Crystal  Symmetry  System  Method  Remark  Result  measured
wurtzite GaN  -  +1.5% (0001) biaxial strain  GFN1-xTB (tight binding)  -  atomic volume 13.3 A^3/atom  unstrained GaN (P63mc): volume = 11.52 Å³/atom (diffraction)
t-ZrO2  -  -2.4% (110) biaxial strain  BLYP  doubtful  orientationally averaged effective hole mass (harmonic average) 1.466 m_e  -
TaV2MoS6  R3  -  DFT-PBEsol  not the ground state  total magnetic moment per atom 0.31 Bohr magnetons per atom  -
ordered Ge0.375Si0.625  Amm2  -  SevenNet-l3i5 (machine-learned potential)  -  atomic volume 21.5 A^3/atom  -
Pb3GeSn2  P3m1  external pressure of 6 GPa  DFT-r2SCAN  -  electronic DOS in a window of about ±0.2 eV centered on the Fermi energy 0.148 states/eV per atom  -
LuCuNBr  P3m1  -  DFT-PBEsol  -  lowest zone-center optical phonon frequency (negative if imaginary) -44.34 cm-1; average high-frequency dielectric constant 7.107  -
MoSeTe  P-3m1  -3.6% (0001) biaxial strain  PBE+D3(BJ)  -  atomic volume 20.7 A^3/atom  -
VSeTe  P-3m1  -  r²SCAN+rVV10  -  total magnetic moment per atom 0.31 Bohr magnetons per atom  -
RuAl2  Fddd  +1% uniaxial strain along [100]  PET-MAD-S 1.6 (machine-learned potential)  -  atomic volume 13.9 A^3/atom  -
Pt4GeV  P-6m2  -1.2% biaxial strain in the (0001) plane  MACE-MPA-0 (machine-learned potential)  -  atomic volume 15.2 A^3/atom  -
BaCaTi2O6  Fm-3m  -  PET-OMAD-S+D3(BJ) (machine-learned potential)  -  atomic volume 11.7 A^3/atom  -
BePbAs2  R3m  -  DFT-PBE  -  E_form 0.06 eV/atom  -
CdPb2Te3  C2  -  PET-OMat-S (machine-learned potential)  -  lowest zone-center optical phonon frequency (negative if imaginary) 29.54 cm-1  -
Pt3Au  Pm-3m  -  revPBE  doubtful  mean Fermi velocity ⟨vF⟩ 3.423 10⁵ m/s  -
PtPdAuIn  Pmm2  +0.5% (001) biaxial strain  PET-OMat-S (machine-learned potential)  -  strain energy 0.504 meV per atom; average in-plane stress (tensile positive) 0.938 GPa  -
YScIn2N4  Pmm2  -  DFT-PBE  -  Debye temperature from elastic wave velocities 516.4 K  -
SnSiGe2  Pm  -0.75% biaxial strain in the (100) plane  DFT-r2SCAN  -  atomic volume 24.6 A^3/atom  -
Sn5SSe5Te4  P3m1  with the lattice vectors of Pt5SSe5Te4  r²SCAN+rVV10  doubtful: the average over energy may be far from the value at the Fermi level itself, and can even change the other way  electronic DOS in a window of about ±0.4 eV centered on the Fermi energy 0.304 states/eV per atom  -
Mg2GeSiO6  Cc  -  RPBE+D3  doubtful: it includes the strain energy of another functional's geometry  E_form -2.39 eV/atom  -
HfGeSiN4  I212121  -  PET-OMAD-S (machine-learned potential)  -  atomic volume 11.0 A^3/atom  -
CrB-type ZrNi  -  external pressure of 5 GPa  PET-OMat-S (machine-learned potential)  -  atomic volume 16.1 A^3/atom  ZrNi (Cmcm) at ambient pressure: volume = 16.65 Å³/atom (diffraction)
NbWSe2Te2  P3m1  -  DFT (LDA)  -  electronic DOS in a window of about ±0.2 eV centered on the Fermi energy 0.554 states/eV per atom  -
InGa3TeSe3  P3m1  +1% (0001) biaxial strain  PBE+D3(BJ)  -  computed band-gap energy 0.00 eV  -
ordered Sn0.3Ge0.7  R3m  +0.75% (0001) biaxial strain  DFT-PBE  -  electronic DOS in a window of about ±0.2 eV centered on the Fermi energy 0.118 states/eV per atom; strain energy 0.929 meV per atom; average in-plane stress (tensile positive) 0.777 GPa  -
rutile GeO2  P42/mnm  uniaxial strain ∥ [100]: -1%  DFT (LDA)  -  strain energy 0.448 meV per atom; applied uniaxial stress (σ > 0 for tension) -1.672 GPa  -
Pb6S5Se  C2/m  -  revPBE  doubtful: it includes the strain energy of another functional's geometry  E_form -0.51 eV/atom  -
MoSn3S7Te  R3m  -  DFT-PBE  -  D_calc 4.412 g/cm3; nearest-neighbor distance averaged over all atoms 2.539 angstrom; a 7.697 angstrom; c-axis length 17.70 angstrom; average Mo-site bond length (6 nearest neighbors) 2.425 angstrom  -
HfTi3Si8  C222  -1% biaxial strain in the (001) plane  DFT-PBE  -  electronic DOS in a window of about ±0.4 eV centered on the Fermi energy 0.321 states/eV per atom  -
HfTiNbN3  P-3m1  +1.5% uniaxial strain along [0001]  DFT-r2SCAN  -  atomic volume 10.7 A^3/atom  -
NaInCl4  R-3m  -  HSE06@PBE  -  computed band-gap energy 2.96 eV  -
BaZrTe3  P63/mmc  -  PET-OMat-S (machine-learned potential)  -  lowest zone-center optical phonon frequency (negative if imaginary) -53.12 cm-1  -
Ba2BiTaS6  Fm-3m  -  DFT-PBEsol  -  atomic volume 26.0 A^3/atom  -